Simulation summary

Compound & Space group & Functional & Volume per atom [Å³/atom] & experiment \\
\hline
monoclinic potassium chlorate & P2$_{1}$/m & r²SCAN+rVV10 & 16.3 & volume = 17.05 Å³/atom (diffraction) \\
B2 Be1 Ir2 & I4/mmm & r2SCAN & 9.9 & - \\